Simulation summary

Pd$_{2}$AgB (space group R3m, #160) by PBEsol (remark: without LO-TO splitting) → maximum zone-center phonon frequency (no LO-TO splitting) 550 cm^-1
Na4Ca4AsP3 (space group P-43m) by PET-OMAD-S (machine-learned potential) → cell volume per atom 25.7 Å³/atom
Cr$_{2}$MoVN$_{4}$ (space group P3m1, #156) by HSE06 → bulk modulus B$_{0}$ 370 GPa
MgVO$_{3}$ (space group Cmcm, #63) by PBEsol (remark: doubtful) → conduction-band effective mass 2.15 m0
TiNbRu$_{3}$Ga (space group Amm2, #38) by HSEsol → N(E) within ~0.2 eV of E$_{F}$ 0.109 states/eV per atom
Mn2Co3Tl (space group Cmmm), on the lattice of Mn2Co3Al by PET-OMat-S (machine-learned potential) (remark: without LO-TO splitting) → maximum zone-center phonon frequency (no LO-TO splitting) 365 cm^-1
ZnCu2GeS2Se2 (space group Fmm2), in the unit cell of Cu2ZnSiS2Se2 by HSE06 → calculated band gap 1.26 eV [experimental value: ZnCu2GeS2Se2 (alloy, I-4): band gap 1.69 eV (film, external quantum efficiency edge)]
CdZnSe$_{2}$ (space group I$\bar{4}$2d, #122) by HSE06 → cell volume per atom 25.9 Å³/atom
Cu$_{2}$YBiO$_{6}$ (space group R3, #146) by PET-OMat-S (machine-learned potential) → cell volume per atom 11.7 Å³/atom
Ca$_{2}$BiSb$_{2}$ (space group Immm, #71) by rev-vdW-DF2 → cell volume per atom 31.1 Å³/atom
PbSbTe3 (space group P21/m) by SCAN+rVV10 → cell volume per atom 32.2 Å³/atom
SiO2 (space group P1) by PBEsol → polycrystalline shear modulus in the Voigt-Reuss-Hill approximation 20.05 GPa, polycrystalline Young's modulus (Hill) 53.23 GPa, VRH Poisson's ratio 0.328, longitudinal acoustic velocity (polycrystalline average) 6.371 km/s, polycrystalline shear wave velocity 3.226 km/s [experimental value: SiO2 (amorphous): Young's modulus 72.4 GPa (fiber), longitudinal speed of sound 5970 m/s (293 K); SiO2 (amorphous, fused quartz): transverse speed of sound 3764 m/s; SiO2 (amorphous, glass): shear modulus 31 GPa; SiO2 (amorphous, vitreous): Poisson's ratio 0.17 (298 K)]